Simulation summary

X2-erbium monosilicate (space group C2/c, no. 15)
functional: r²SCAN
K/μ: 1.49
compressional wave velocity: 5.19 km s⁻¹
shear-wave speed c_s: 3.09 km s⁻¹
mean acoustic wave velocity: 3.42 km s⁻¹
characteristic Debye temperature Θ: 433 K
minimum lattice contribution to the thermal conductivity: 1.1 W/(m·K)

Zr3TiN (space group Pm-3m, no. 221)
functional: r²SCAN
remark: metallic, and in good metals electrons carry most of the heat
K/μ: 1.77
compressional wave velocity: 6.35 km s⁻¹
shear-wave speed c_s: 3.61 km s⁻¹
mean acoustic wave velocity: 4.01 km s⁻¹
characteristic Debye temperature Θ: 453 K
minimum lattice contribution to the thermal conductivity: 1.1 W/(m·K)

Zr2Pd2In (space group P42/mnm)
functional: r²SCAN
remark: metallic, and in good metals electrons carry most of the heat
K/μ: 2.98
compressional wave velocity: 4.77 km s⁻¹
shear-wave speed c_s: 2.30 km s⁻¹
mean acoustic wave velocity: 2.58 km s⁻¹
characteristic Debye temperature Θ: 287 K
minimum lattice contribution to the thermal conductivity: 0.73 W/(m·K)

Ba2RhPtGa (space group P4/nmm, no. 129)
functional: r²SCAN
remark: metallic, and in good metals electrons carry most of the heat
K/μ: 2.29
compressional wave velocity: 3.01 km s⁻¹
shear-wave speed c_s: 1.58 km s⁻¹
mean acoustic wave velocity: 1.77 km s⁻¹
characteristic Debye temperature Θ: 170 K
minimum lattice contribution to the thermal conductivity: 0.36 W/(m·K)

filled skutterudite LaOs4P12
functional: r²SCAN
remark: metallic, and in good metals electrons carry most of the heat
K/μ: 1.55
compressional wave velocity: 6.62 km s⁻¹
shear-wave speed c_s: 3.90 km s⁻¹
mean acoustic wave velocity: 4.33 km s⁻¹
characteristic Debye temperature Θ: 514 K
minimum lattice contribution to the thermal conductivity: 1.3 W/(m·K)
expt.: Debye temperature 482 K (polycrystal, calorimetric, relaxation calorimetry)

BiAlTeCl4 (space group I-4, no. 82)
functional: r2SCAN+rVV10
K/μ: 2.53
compressional wave velocity: 2.60 km s⁻¹
shear-wave speed c_s: 1.32 km s⁻¹
mean acoustic wave velocity: 1.48 km s⁻¹
characteristic Debye temperature Θ: 141 K
minimum lattice contribution to the thermal conductivity: 0.30 W/(m·K)

SrMg4Al (space group Pmma)
functional: r²SCAN
remark: metallic, and in good metals electrons carry most of the heat
K/μ: 1.39
compressional wave velocity: 5.47 km s⁻¹
shear-wave speed c_s: 3.31 km s⁻¹
mean acoustic wave velocity: 3.66 km s⁻¹
characteristic Debye temperature Θ: 366 K
minimum lattice contribution to the thermal conductivity: 0.76 W/(m·K)

AgMgF4 (space group P2_1/c, no. 14)
functional: r²SCAN
K/μ: 2.97
compressional wave velocity: 5.17 km s⁻¹
shear-wave speed c_s: 2.49 km s⁻¹
mean acoustic wave velocity: 2.80 km s⁻¹
characteristic Debye temperature Θ: 360 K
minimum lattice contribution to the thermal conductivity: 1.0 W/(m·K)

τ-Ni20AlB14
functional: r²SCAN
remark: metallic, and in good metals electrons carry most of the heat
K/μ: 2.56
compressional wave velocity: 7.36 km s⁻¹
shear-wave speed c_s: 3.73 km s⁻¹
mean acoustic wave velocity: 4.18 km s⁻¹
characteristic Debye temperature Θ: 610 K
minimum lattice contribution to the thermal conductivity: 2.0 W/(m·K)

BaCuGe2 (space group Cmcm)
functional: r²SCAN
remark: metallic, and in good metals electrons carry most of the heat
K/μ: 1.71
compressional wave velocity: 4.11 km s⁻¹
shear-wave speed c_s: 2.36 km s⁻¹
mean acoustic wave velocity: 2.62 km s⁻¹
characteristic Debye temperature Θ: 275 K
minimum lattice contribution to the thermal conductivity: 0.61 W/(m·K)

Mg2ZrNi (space group P4mm)
functional: r²SCAN
remark: metallic, and in good metals electrons carry most of the heat
K/μ: 1.83
compressional wave velocity: 4.99 km s⁻¹
shear-wave speed c_s: 2.81 km s⁻¹
mean acoustic wave velocity: 3.12 km s⁻¹
characteristic Debye temperature Θ: 349 K
minimum lattice contribution to the thermal conductivity: 0.83 W/(m·K)

La3Si6N11 (space group P4bm)
functional: r²SCAN
K/μ: 1.56
compressional wave velocity: 7.87 km s⁻¹
shear-wave speed c_s: 4.63 km s⁻¹
mean acoustic wave velocity: 5.13 km s⁻¹
characteristic Debye temperature Θ: 657 K
minimum lattice contribution to the thermal conductivity: 1.8 W/(m·K)

TaMo3Ga2C2 (space group P3m1)
functional: r²SCAN
remark: metallic, and in good metals electrons carry most of the heat
K/μ: 1.98
compressional wave velocity: 5.90 km s⁻¹
shear-wave speed c_s: 3.24 km s⁻¹
mean acoustic wave velocity: 3.62 km s⁻¹
characteristic Debye temperature Θ: 452 K
minimum lattice contribution to the thermal conductivity: 1.2 W/(m·K)

TiTa2W (space group P4/mmm, no. 123)
functional: r²SCAN
remark: metallic, and in good metals electrons carry most of the heat
K/μ: 2.76
compressional wave velocity: 4.51 km s⁻¹
shear-wave speed c_s: 2.23 km s⁻¹
mean acoustic wave velocity: 2.50 km s⁻¹
characteristic Debye temperature Θ: 289 K
minimum lattice contribution to the thermal conductivity: 0.75 W/(m·K)

MgIrO4 (space group Pnc2, no. 30)
functional: r²SCAN
K/μ: 1.83
compressional wave velocity: 6.21 km s⁻¹
shear-wave speed c_s: 3.50 km s⁻¹
mean acoustic wave velocity: 3.89 km s⁻¹
characteristic Debye temperature Θ: 526 K
minimum lattice contribution to the thermal conductivity: 1.5 W/(m·K)

Sc2TiZnN (space group P4/mmm, no. 123)
functional: r²SCAN
remark: metallic, and in good metals electrons carry most of the heat
K/μ: 1.29
compressional wave velocity: 7.59 km s⁻¹
shear-wave speed c_s: 4.69 km s⁻¹
mean acoustic wave velocity: 5.17 km s⁻¹
characteristic Debye temperature Θ: 615 K
minimum lattice contribution to the thermal conductivity: 1.5 W/(m·K)

Ti6Rh2Al (space group C2/m, no. 12)
functional: r²SCAN
remark: metallic, and in good metals electrons carry most of the heat
K/μ: 2.28
compressional wave velocity: 6.01 km s⁻¹
shear-wave speed c_s: 3.16 km s⁻¹
mean acoustic wave velocity: 3.54 km s⁻¹
characteristic Debye temperature Θ: 420 K
minimum lattice contribution to the thermal conductivity: 1.1 W/(m·K)

TiTa2O6 (space group P4_2/mnm, no. 136)
functional: r2SCAN+U
K/μ: 2.24
compressional wave velocity: 6.33 km s⁻¹
shear-wave speed c_s: 3.35 km s⁻¹
mean acoustic wave velocity: 3.75 km s⁻¹
characteristic Debye temperature Θ: 490 K
minimum lattice contribution to the thermal conductivity: 1.4 W/(m·K)

Ca2IrPd3Sn4 (space group P-4m2, no. 115)
functional: r²SCAN
remark: metallic, and in good metals electrons carry most of the heat
K/μ: 3.71
compressional wave velocity: 3.88 km s⁻¹
shear-wave speed c_s: 1.73 km s⁻¹
mean acoustic wave velocity: 1.95 km s⁻¹
characteristic Debye temperature Θ: 207 K
minimum lattice contribution to the thermal conductivity: 0.52 W/(m·K)

RuIrGaGe (space group F-43m)
functional: r²SCAN
remark: metallic, and in good metals electrons carry most of the heat
K/μ: 3.03
compressional wave velocity: 5.10 km s⁻¹
shear-wave speed c_s: 2.44 km s⁻¹
mean acoustic wave velocity: 2.75 km s⁻¹
characteristic Debye temperature Θ: 341 K
minimum lattice contribution to the thermal conductivity: 0.97 W/(m·K)

Bi3Sb2 (space group Cm, no. 8)
functional: r2SCAN+rVV10
remark: metallic, and in good metals electrons carry most of the heat
K/μ: 1.82
compressional wave velocity: 2.72 km s⁻¹
shear-wave speed c_s: 1.53 km s⁻¹
mean acoustic wave velocity: 1.70 km s⁻¹
characteristic Debye temperature Θ: 157 K
minimum lattice contribution to the thermal conductivity: 0.31 W/(m·K)

MnNiAs (space group Pnma, no. 62)
functional: r²SCAN
remark: metallic, and in good metals electrons carry most of the heat
K/μ: 3.14
compressional wave velocity: 4.87 km s⁻¹
shear-wave speed c_s: 2.30 km s⁻¹
mean acoustic wave velocity: 2.59 km s⁻¹
characteristic Debye temperature Θ: 321 K
minimum lattice contribution to the thermal conductivity: 0.91 W/(m·K)

Y2AuS (space group Cmcm, no. 63)
functional: r²SCAN
remark: metallic, and in good metals electrons carry most of the heat
K/μ: 2.38
compressional wave velocity: 4.43 km s⁻¹
shear-wave speed c_s: 2.30 km s⁻¹
mean acoustic wave velocity: 2.57 km s⁻¹
characteristic Debye temperature Θ: 270 K
minimum lattice contribution to the thermal conductivity: 0.62 W/(m·K)

PdAuF5 (space group P-1)
functional: r²SCAN
K/μ: 2.10
compressional wave velocity: 3.10 km s⁻¹
shear-wave speed c_s: 1.67 km s⁻¹
mean acoustic wave velocity: 1.87 km s⁻¹
characteristic Debye temperature Θ: 225 K
minimum lattice contribution to the thermal conductivity: 0.59 W/(m·K)